Simulation summary

MnYGe [#62], substitutional Fe impurity at the Mn site (Fe(Mn)), 1 in 8; r2SCAN (remark: doubtful: it includes the strain energy of another functional's geometry); substitution energy: 0.53 eV
WC-type NbN, substitutional Sb impurity at the Nb site (Sb(Nb)), 1 in 18; PBEsol+DMFT; largest lasting moment of a d shell in the paramagnet: 0.063 μB; largest instantaneous moment of a d shell: 1.574 μB
(110) PtTa surface [#129], 11.8 Å film; HSE06; computed band gap: 0.00 eV [lab value: bulk PtTa (phase not stated): band gap = 0 eV (a metal, no gap)]
(010) PtCo₃Fe surface [#11], 5.4 Å film; r2SCAN; surface energy: 2.26 J/m²
Cs2PbF2Cl2 [I4/mmm], (100) surface, 9.7 Å film; N12-SX; ionization potential: 5.96 eV
TiZr₂Al₄O₁₂ [#148]; SevenNet-l3i5 (machine-learned potential); energy of formation: -3.00 eV per atom
CoOsBaO₆ [#149], neutral vacant O site (Va(O)), 27-atom cell; PBEsol; net spin moment of the cell: 1 μB; largest spin moment on one atom: 0.664 μB
Pb4SnS5 [I4/m], (100) surface, 18.6 Å film; PBEsol (remark: doubtful: the cells may differ in a second way, such as a distortion that only some of them made, so their differences needn't come from the stated change); electron affinity: 3.78 eV
(010) AuAgS₂ surface [#12], 7.2 Å film; HSE06; work function: 4.63 eV
Re₂CoO₈ [#164], two-dimensional crystal, 1 layer; rev-vdW-DF2; net moment: 0.27 μB per atom
Si₄C₃Ge [#31], substitutional P impurity at the C site (P(C)) (site 1 of 3), 1 in 12; r2SCAN; substitution energy: 1.66 eV
(100) Ag₂TbSi₂ surface [#139], 4.1 Å film; r2SCAN; density of states within about 0.2 eV of the Fermi level: 0.849 states/eV per atom; spin polarisation near the Fermi level: -66.22 %; largest spin moment on one atom: 5.957 μB
chalcopyrite InAgSe₂; PBEsol; elastic constant C44: 20.03 GPa; Poisson's ratio (Hill average): 0.378; longitudinal speed of sound in a polycrystal: 3.558 km/s; transverse speed of sound in a polycrystal: 1.576 km/s; elastic Debye temperature: 175.8 K [lab value: longitudinal speed of sound = 3.3 km/s (by ultrasonic resonance interference, on a polycrystal), transverse speed of sound = 1.51 km/s (by ultrasonic resonance interference, on a polycrystal), Debye temperature = 138 K (chalcopyrite, single crystal)]
(001) Li₂O surface [#136], 4.6 Å film; evGW0@PBEsol (remark: doubtful); computed band gap: 5.72 eV [lab value: bulk Li2O (Fm-3m): band gap = 8.0 eV]
Ni₆Fe₅Ge, (001)-cut slab, about 10 Å thick (on the ordered crystal's own axes), with Co for the outermost Fe; GAM; density of states within about 0.2 eV of the Fermi level: 0.999 states/eV per atom; spin polarisation near the Fermi level: -70.81 %; largest spin moment on one atom: 2.852 μB
(010) Zn₂CdSTe₂ surface [#44], 12.8 Å film; PBEsol; ionization potential: 5.09 eV
SnZn₈Cu₄ [#12], neutral vacant Zn site (Va(Zn)) (14-fold site), 26-atom cell, from the pure elements; PBEsol; defect formation energy: 0.61 eV
(100) Sc₂Se₂Te surface [#71], 7.8 Å film; HSEsol; ionization potential: 5.35 eV
Sn₂Ge₂Si₃ [#1], substitutional As impurity at the Si site (As(Si)) (site 5 of 6), 1 in 12; GAM; computed widest gap near the Fermi level: 0.220 eV; computed gap between filled and empty levels: 0.000 eV
cubic BaSnO3 [Pm-3m], Ag substituting for Sn, 1 in 7; DD-RSH-CAM; computed gap between filled and empty levels: 0.000 eV; net spin moment of the cell: 1 μB; largest spin moment on one atom: 0.608 μB
Sc2WBiO8 [Cmmm], neutral Bi-on-Sc antisite, 24-atom cell; r2SCAN; density of states within about 0.4 eV of the Fermi level: 0.042 states/eV per atom
Ti3Nb3Al10 [Cmmm]; r2SCAN; lattice constant a: 7.832 Å; lattice constant b: 16.65 Å; lattice constant c: 3.912 Å
(010) MoTa₃ surface [#11], 9.2 Å film; r2SCAN; work function: 4.78 eV
Pt₂ZrHf [#99]; r2SCAN; volume: 19.1 Å³ per atom
Y₃Mg₂ [#123]; HSE06; density of states within about 0.4 eV of the Fermi level: 0.966 states/eV per atom
Ga₂Ti₆As [#189], substitutional Li impurity at the Ga site (Li(Ga)), 25% Li; optPBE-vdW; density of states within about 0.4 eV of the Fermi level: 1.099 states/eV per atom
SnPtO4 [I41md], Fe substituting for Pt, 25% Fe; PBEsol+DMFT; largest lasting moment of a d shell in the paramagnet: 4.141 μB; largest instantaneous moment of a d shell: 4.245 μB
(001) Pt₆Co₅Mo surface [#71], 17.0 Å film; EAM (force field); surface energy: 2.42 J/m²
PdAu2Zn5 [C2/m]; N12; density of states within about 0.4 eV of the Fermi level: 0.233 states/eV per atom
IrMn₅ [#189]; HSE06; density of states within about 0.4 eV of the Fermi level: 0.804 states/eV per atom
(100) BiPd₇Te₂ surface [#139], 6.5 Å film; HSE06; work function: 4.59 eV
IrMgNaH₆ [#216]; SCAN; computed widest gap near the Fermi level: 4.027 eV; computed gap between filled and empty levels: 4.027 eV